DFT results

HSE06+D3(BJ) run on epsilon-InSe, boron replacing selenium (B_Se) (site 2 of 2), sublattice concentration 1/16 finished: theoretical largest gap near EF = 0.682 eV, theoretical HOMO-LUMO gap = 0.000 eV, net spin magnetisation per cell = 1 μ_B, highest spin magnetic moment among all atomic sites = 0.244 μ_B [lab value: undoped InSe (P-6m2): band gap 1.31 eV (4 K, near-band-edge photoluminescence peak)]
DFT-HSE06 run on BeOsSi (space group I4mm) finished: theoretical largest gap near EF = 1.216 eV, theoretical HOMO-LUMO gap = 1.216 eV